{"compound": "orthorhombic AlYO3", "method": "r2SCAN, quasi-harmonic to first order", "mean linear thermal expansion coefficient at 300 K from r2SCAN [ppm/K]": 6.9, "mean αL (r²SCAN, 300–1000 K) [ppm/K]": 8.7, "r2SCAN Grüneisen parameter γ at 300 K": 1.44, "thermal pressure coefficient αK_T at 300 K calculated with r²SCAN [MPa/K]": 4.23, "experiment": "linear thermal expansion coefficient = 9 10⁻⁶/K (perovskite, single crystal)"}
{"compound": "L12 CuNi3", "method": "r2SCAN, quasi-harmonic to first order", "mean linear thermal expansion coefficient at 300 K from r2SCAN [ppm/K]": 12.1, "mean αL (r²SCAN, 300–1000 K) [ppm/K]": 13.1, "r2SCAN Grüneisen parameter γ at 300 K": 1.99, "thermal pressure coefficient αK_T at 300 K calculated with r²SCAN [MPa/K]": 7.25}
{"compound": "NiYSi3", "space_group": "Cmmm, no. 65", "method": "r2SCAN, quasi-harmonic to first order", "mean linear thermal expansion coefficient at 300 K from r2SCAN [ppm/K]": 9.3, "mean αL (r²SCAN, 300–1000 K) [ppm/K]": 10.2, "r2SCAN Grüneisen parameter γ at 300 K": 1.53, "thermal pressure coefficient αK_T at 300 K calculated with r²SCAN [MPa/K]": 3.43}
{"compound": "Ga2ZnSiAs4", "space_group": "I-42m, no. 121", "method": "r2SCAN+rVV10, quasi-harmonic to first order", "mean linear thermal expansion coefficient at 300 K from r2SCAN [ppm/K]": 6.2, "mean αL (r²SCAN, 300–1000 K) [ppm/K]": 6.8, "r2SCAN Grüneisen parameter γ at 300 K": 0.82, "thermal pressure coefficient αK_T at 300 K calculated with r²SCAN [MPa/K]": 1.41}
{"compound": "RuBiSe", "space_group": "P21/c, no. 14", "method": "r2SCAN+rVV10, quasi-harmonic to first order", "mean linear thermal expansion coefficient at 300 K from r2SCAN [ppm/K]": 7.5, "mean αL (r²SCAN, 300–1000 K) [ppm/K]": 7.9, "r2SCAN Grüneisen parameter γ at 300 K": 1.47, "thermal pressure coefficient αK_T at 300 K calculated with r²SCAN [MPa/K]": 2.73}
{"compound": "NaCaYCdF8", "space_group": "I-4m2", "method": "r2SCAN, quasi-harmonic to first order", "mean linear thermal expansion coefficient at 300 K from r2SCAN [ppm/K]": 20.4, "r2SCAN Grüneisen parameter γ at 300 K": 1.85, "thermal pressure coefficient αK_T at 300 K calculated with r²SCAN [MPa/K]": 5.10}
{"compound": "BiSc2Te", "space_group": "Pbcm, no. 57", "method": "r2SCAN+rVV10, quasi-harmonic to first order", "mean linear thermal expansion coefficient at 300 K from r2SCAN [ppm/K]": 11.5, "mean αL (r²SCAN, 300–1000 K) [ppm/K]": 12.0, "r2SCAN Grüneisen parameter γ at 300 K": 1.47, "thermal pressure coefficient αK_T at 300 K calculated with r²SCAN [MPa/K]": 2.24}
{"compound": "TiZr2O6", "space_group": "Pbcn, no. 60", "method": "r2SCAN, quasi-harmonic to first order", "mean linear thermal expansion coefficient at 300 K from r2SCAN [ppm/K]": 12.1, "mean αL (r²SCAN, 300–1000 K) [ppm/K]": 13.6, "r2SCAN Grüneisen parameter γ at 300 K": 1.94, "thermal pressure coefficient αK_T at 300 K calculated with r²SCAN [MPa/K]": 5.47}
{"compound": "NbZr3C4", "space_group": "R-3m, no. 166", "method": "r2SCAN, quasi-harmonic to first order", "mean linear thermal expansion coefficient at 300 K from r2SCAN [ppm/K]": 6.2, "mean αL (r²SCAN, 300–1000 K) [ppm/K]": 7.3, "r2SCAN Grüneisen parameter γ at 300 K": 1.83, "thermal pressure coefficient αK_T at 300 K calculated with r²SCAN [MPa/K]": 4.58}
{"compound": "ZnSr2Ge2O7 melilite", "method": "r2SCAN, quasi-harmonic to first order", "mean linear thermal expansion coefficient at 300 K from r2SCAN [ppm/K]": 10.4, "mean αL (r²SCAN, 300–1000 K) [ppm/K]": 11.6, "r2SCAN Grüneisen parameter γ at 300 K": 1.22, "thermal pressure coefficient αK_T at 300 K calculated with r²SCAN [MPa/K]": 2.63}
{"compound": "pyrophanite (TiMnO3)", "space_group": "R-3, no. 148", "method": "r2SCAN, quasi-harmonic to first order", "mean linear thermal expansion coefficient at 300 K from r2SCAN [ppm/K]": 8.6, "mean αL (r²SCAN, 300–1000 K) [ppm/K]": 9.9, "r2SCAN Grüneisen parameter γ at 300 K": 1.47, "thermal pressure coefficient αK_T at 300 K calculated with r²SCAN [MPa/K]": 4.38}
{"compound": "hexagonal tungsten bronze-type AlF3", "method": "r2SCAN, quasi-harmonic to first order", "mean linear thermal expansion coefficient at 300 K from r2SCAN [ppm/K]": 11.0, "mean αL (r²SCAN, 300–1000 K) [ppm/K]": 13.6, "r2SCAN Grüneisen parameter γ at 300 K": 0.66, "thermal pressure coefficient αK_T at 300 K calculated with r²SCAN [MPa/K]": 1.65}
{"compound": "orthorhombic CaZrO3", "space_group": "Pnma", "method": "r2SCAN, quasi-harmonic to first order", "mean linear thermal expansion coefficient at 300 K from r2SCAN [ppm/K]": 8.6, "mean αL (r²SCAN, 300–1000 K) [ppm/K]": 9.8, "r2SCAN Grüneisen parameter γ at 300 K": 1.59, "thermal pressure coefficient αK_T at 300 K calculated with r²SCAN [MPa/K]": 4.10, "experiment": "linear thermal expansion coefficient = 10.5 10⁻⁶/K (mean)"}
{"compound": "InTi2N", "space_group": "P63/mmc, no. 194", "method": "r2SCAN+rVV10, quasi-harmonic to first order", "mean linear thermal expansion coefficient at 300 K from r2SCAN [ppm/K]": 8.7, "mean αL (r²SCAN, 300–1000 K) [ppm/K]": 10.0, "r2SCAN Grüneisen parameter γ at 300 K": 1.60, "thermal pressure coefficient αK_T at 300 K calculated with r²SCAN [MPa/K]": 3.91}
{"compound": "MgTi4N5", "space_group": "I4/m", "method": "r2SCAN, quasi-harmonic to first order", "mean linear thermal expansion coefficient at 300 K from r2SCAN [ppm/K]": 7.8, "mean αL (r²SCAN, 300–1000 K) [ppm/K]": 9.6, "r2SCAN Grüneisen parameter γ at 300 K": 1.93, "thermal pressure coefficient αK_T at 300 K calculated with r²SCAN [MPa/K]": 6.15}
{"compound": "TlY4S2", "space_group": "Cmcm, no. 63", "method": "r2SCAN, quasi-harmonic to first order", "mean linear thermal expansion coefficient at 300 K from r2SCAN [ppm/K]": 10.7, "mean αL (r²SCAN, 300–1000 K) [ppm/K]": 11.3, "r2SCAN Grüneisen parameter γ at 300 K": 1.55, "thermal pressure coefficient αK_T at 300 K calculated with r²SCAN [MPa/K]": 2.43}
{"compound": "Sc2ZrN3", "space_group": "Immm", "method": "r2SCAN, quasi-harmonic to first order", "mean linear thermal expansion coefficient at 300 K from r2SCAN [ppm/K]": 6.9, "mean αL (r²SCAN, 300–1000 K) [ppm/K]": 8.2, "r2SCAN Grüneisen parameter γ at 300 K": 1.69, "thermal pressure coefficient αK_T at 300 K calculated with r²SCAN [MPa/K]": 4.62}
{"compound": "orthorhombic InLaO3", "method": "r2SCAN, quasi-harmonic to first order", "mean linear thermal expansion coefficient at 300 K from r2SCAN [ppm/K]": 7.8, "mean αL (r²SCAN, 300–1000 K) [ppm/K]": 8.9, "r2SCAN Grüneisen parameter γ at 300 K": 1.48, "thermal pressure coefficient αK_T at 300 K calculated with r²SCAN [MPa/K]": 3.63, "experiment": "linear thermal expansion coefficient = 8.4 10⁻⁶/K (polycrystal, 300 to 1100 K, quartz dilatometer)"}
{"compound": "cubic Laves phase Al2La", "space_group": "Fd-3m, no. 227", "method": "r2SCAN+rVV10, quasi-harmonic to first order", "mean linear thermal expansion coefficient at 300 K from r2SCAN [ppm/K]": 11.2, "mean αL (r²SCAN, 300–1000 K) [ppm/K]": 12.0, "r2SCAN Grüneisen parameter γ at 300 K": 1.34, "thermal pressure coefficient αK_T at 300 K calculated with r²SCAN [MPa/K]": 2.36}
{"compound": "Y2BaO4", "space_group": "Pnma, no. 62", "method": "r2SCAN, quasi-harmonic to first order", "mean linear thermal expansion coefficient at 300 K from r2SCAN [ppm/K]": 9.6, "mean αL (r²SCAN, 300–1000 K) [ppm/K]": 10.6, "r2SCAN Grüneisen parameter γ at 300 K": 1.55, "thermal pressure coefficient αK_T at 300 K calculated with r²SCAN [MPa/K]": 3.47, "experiment": "linear thermal expansion coefficient = 10.8 10⁻⁶/K (298 to 1273 K)"}
{"compound": "rock-salt NbC", "space_group": "Fm-3m", "method": "r2SCAN, quasi-harmonic to first order", "mean linear thermal expansion coefficient at 300 K from r2SCAN [ppm/K]": 6.7, "mean αL (r²SCAN, 300–1000 K) [ppm/K]": 7.9, "r2SCAN Grüneisen parameter γ at 300 K": 2.21, "thermal pressure coefficient αK_T at 300 K calculated with r²SCAN [MPa/K]": 6.16, "experiment": "linear thermal expansion coefficient = 6.84 10⁻⁶/K (face-centred cubic)"}
{"compound": "Ca6SnO8", "space_group": "Fm-3m", "method": "r2SCAN, quasi-harmonic to first order", "mean linear thermal expansion coefficient at 300 K from r2SCAN [ppm/K]": 10.7, "mean αL (r²SCAN, 300–1000 K) [ppm/K]": 12.1, "r2SCAN Grüneisen parameter γ at 300 K": 1.43, "thermal pressure coefficient αK_T at 300 K calculated with r²SCAN [MPa/K]": 3.37}
{"compound": "LaCa4Te5", "space_group": "I4/mmm, no. 139", "method": "r2SCAN+rVV10, quasi-harmonic to first order", "mean linear thermal expansion coefficient at 300 K from r2SCAN [ppm/K]": 13.3, "mean αL (r²SCAN, 300–1000 K) [ppm/K]": 13.7, "r2SCAN Grüneisen parameter γ at 300 K": 1.43, "thermal pressure coefficient αK_T at 300 K calculated with r²SCAN [MPa/K]": 1.77}
{"compound": "Heusler Ru2MnSi", "space_group": "Fm-3m", "method": "r2SCAN, quasi-harmonic to first order", "mean linear thermal expansion coefficient at 300 K from r2SCAN [ppm/K]": 7.5, "mean αL (r²SCAN, 300–1000 K) [ppm/K]": 8.1, "r2SCAN Grüneisen parameter γ at 300 K": 1.91, "thermal pressure coefficient αK_T at 300 K calculated with r²SCAN [MPa/K]": 5.64}